Computed values

With PET-OMat-S (machine-learned potential), we obtain for a 2D sheet of ScAsSe2Te (remark: without LO-TO splitting) a maximum zone-center phonon frequency (no LO-TO splitting) of 274 cm-1.
Calculations on Hf2Li6S7 (space group C2/c) with SevenNet-0 (machine-learned potential) (remark: without LO-TO splitting) yield a maximum zone-center phonon frequency (no LO-TO splitting) of 364 cm-1.
With DFT-PBEsol, we obtain for SnAl3La2 (space group Pmm2) (remark: without LO-TO splitting) a maximum zone-center phonon frequency (no LO-TO splitting) of 401 cm-1.
Calculations on tetragonal tungstia (space group P4/nmm) with DFT (r2SCAN) (remark: without LO-TO splitting) yield a maximum zone-center phonon frequency (no LO-TO splitting) of 1056 cm-1.
Calculations on In4Se3S (space group P3m1) with PET-OMat-S+D3(BJ) (machine-learned potential) (remark: without LO-TO splitting) yield a maximum zone-center phonon frequency (no LO-TO splitting) of 258 cm-1.
Calculations on Ga3PAs2 (space group P3m1) with PET-MAD-S 1.6 (machine-learned potential) (remark: without LO-TO splitting) yield a maximum zone-center phonon frequency (no LO-TO splitting) of 348 cm-1.
With PBE+D3, we obtain for alpha-SnO (space group P4/nmm) (remark: without LO-TO splitting) a maximum zone-center phonon frequency (no LO-TO splitting) of 445 cm-1.
With SevenNet-l3i5 (machine-learned potential), we obtain for lead(II) titanate (PbTiO3) (space group Amm2) (remark: without LO-TO splitting) a maximum zone-center phonon frequency (no LO-TO splitting) of 588 cm-1. In the lab, PbTiO3 (tetragonal perovskite, P4mm) shows a highest zone-centre phonon of 626.8 cm⁻¹ (ceramic, 300 K, unpolarised Raman).
Calculations on scandium orthotantalate (ScTaO4) (space group Cmmm) (-3.6% (001) biaxial strain) with DFT-PBE (remark: without LO-TO splitting) yield a maximum zone-center phonon frequency (no LO-TO splitting) of 860 cm-1.
With PET-OMat-S (machine-learned potential), we obtain for ordered Mg0.75Zn0.25O (space group C2/m) (+1.5% (001) biaxial strain, out-of-plane dimension fixed) (remark: without LO-TO splitting) a maximum zone-center phonon frequency (no LO-TO splitting) of 519 cm-1.
With PET-OMat-S (machine-learned potential), we obtain for GeSb2Se2Te2 (space group I-4m2) (remark: without LO-TO splitting) a maximum zone-center phonon frequency (no LO-TO splitting) of 137 cm-1.
Calculations on ordered TaSi0.5Ge0.5 (space group Pmm2) with PET-OMAD-S (machine-learned potential) (remark: without LO-TO splitting) yield a maximum zone-center phonon frequency (no LO-TO splitting) of 382 cm-1.
With PET-OMat-S (machine-learned potential), we obtain for Cd2SnGeO6 (space group R3) (on the lattice of Cu2SnGeO6) (remark: without LO-TO splitting) a maximum zone-center phonon frequency (no LO-TO splitting) of 817 cm-1.
Calculations on NbV3C4 (space group Cmmm) with PET-OMat-S (machine-learned potential) (remark: without LO-TO splitting) yield a maximum zone-center phonon frequency (no LO-TO splitting) of 742 cm-1.
Calculations on delafossite copper indium oxide with DFT (LDA) (remark: without LO-TO splitting) yield a maximum zone-center phonon frequency (no LO-TO splitting) of 675 cm-1. Measurements on CuInO2 (R-3m) find a highest zone-centre phonon of 678 cm⁻¹ (3-layer polytype, powder, Raman).
With DFT-PBEsol, we obtain for HfSi2Ge3 (space group I-4m2) (remark: without LO-TO splitting) a maximum zone-center phonon frequency (no LO-TO splitting) of 362 cm-1.